{"formula": "Sb2TeSe2", "sg": "Pm", "experiment": "Sb2TeSe2 (R3m): volume = 28.79 Å³/atom (diffraction)", "xc": "r2SCAN+rVV10", "volume [Å³/atom]": 30}
{"formula": "LuInSe2", "sg": "R-3m", "xc": "rev-vdW-DF2", "density [g/cm³]": 6.83, "energy above competing phases [meV/atom]": -8}
{"formula": "cubic CsFeO2", "xc": "spin-polarised G₀W₀@HSE06 (with PBE+U's spin-orbit coupling added)", "splitting of the conduction edge between the spins by G0W0 from HSE06 with spin-orbit coupling [eV]": 0.00, "band gap by G0W0 from HSE06 with spin-orbit coupling [eV]": 5.66, "margin from the conduction edge up to the lowest empty d level by G0W0 from HSE06 with spin-orbit coupling [eV]": 0.34}
{"formula": "ZrTi2Ni9", "sg": "R-3m", "xc": "r2SCAN meta-GGA", "bulk modulus [GPa]": 204}